orthorhombic TiPtSi2 in Cmcm / DFT (r2SCAN) / formation enthalpy: -0.7 eV per atom
orthorhombic TaFe2Ni2Zn in Imm2, 1 + 1 superlattice / MACE-MPA-0 (machine-learned potential) / formation enthalpy: -0.1 eV per atom
orthorhombic Ni3Sn in Pmmn / optB88-vdW (remark: doubtful: it includes the strain energy of another functional's geometry) / formation enthalpy: -0.1 eV per atom [experimental value: Ni3Sn (P63/mmc): formation enthalpy -97.3 kJ/mol (298 K)]
tetragonal YGaSiGe in P4/mmm, 1 + 1 superlattice / r²SCAN+rVV10 (remark: doubtful: it includes the strain energy of another functional's geometry) / formation enthalpy: -0.4 eV per atom
LaCuAuGaGe in Imm2, 3 + 3 superlattice / DFT (PBEsol) / formation enthalpy: -0.6 eV per atom
B2 RhAl in Pm-3m / PET-MAD-S 1.6 (machine-learned potential) / formation enthalpy: -1.2 eV per atom [experimental value: formation enthalpy -212.7 kJ/mol, or -1.102 eV/atom (powder, direct synthesis calorimetry)]
NbVMo2B4 in Amm2 / DFT (r2SCAN) / formation enthalpy: -0.7 eV per atom
trigonal TiCrMo2C2N2 in P-3m1, 2 + 2 superlattice / DFT (PBEsol) / formation enthalpy: -0.5 eV per atom
tetragonal ordered TaVGe0.5Si0.5 in P4mm / SevenNet-0 (machine-learned potential) / formation enthalpy: -0.5 eV per atom
tetragonal Ta3Au in P4/mmm / rSCAN (remark: doubtful: it includes the strain energy of another functional's geometry) / formation enthalpy: 0.0 eV per atom
orthorhombic V2B3 in Cmcm / SOGGA / formation enthalpy: -0.9 eV per atom [experimental value: formation enthalpy -345.18 kJ/mol (298 K)]
monoclinic KZrO3 in C2/m / DFT (LDA) (remark: doubtful: it includes the strain energy of another functional's geometry) / formation enthalpy: -2.8 eV per atom
monoclinic LiTlBr2Cl2 in P21/m, 2 + 2 superlattice / rev-vdW-DF2 / formation enthalpy: -1.1 eV per atom
Ca4CdSnPb in R3m, 1 + 1 superlattice / WC / formation enthalpy: -0.6 eV per atom
orthorhombic CaPbCu4O6 in Pmm2, 1 + 1 superlattice / TM (remark: doubtful: it includes the strain energy of another functional's geometry) / formation enthalpy: -1.0 eV per atom
fct CoPt / PET-OMat-S (machine-learned potential) / formation enthalpy: -0.1 eV per atom
tetragonal NiZnGa in P42/mmc / WC / formation enthalpy: -0.3 eV per atom
CaMgCu2 in P4/mmm / PET-OMat-S (machine-learned potential) / formation enthalpy: -0.1 eV per atom
hexagonal TaZn3 in P-6m2 / RPA@r²SCAN / formation enthalpy: 0.0 eV per atom
orthorhombic CoTeS in Pmn21 / MACE-MPA-0 (machine-learned potential) / formation enthalpy: -0.2 eV per atom
orthorhombic NbCoSi in Pnma / DFT (PBEsol) / formation enthalpy: -0.8 eV per atom
orthorhombic PtPdNiGa in Pmmm / DFT (LDA) (remark: doubtful: it includes the strain energy of another functional's geometry) / formation enthalpy: -0.4 eV per atom
orthorhombic La2Co2NiPt in Pmna, 2 + 2 superlattice / DFT (r2SCAN) (remark: doubtful: it includes the strain energy of another functional's geometry) / formation enthalpy: -0.3 eV per atom
tetragonal ordered LaPd2SbAs0.5P0.5 in P-4m2, 1 + 1 superlattice / r²SCAN+SOC (remark: doubtful: it includes the strain energy of another functional's geometry) / formation enthalpy: -1.0 eV per atom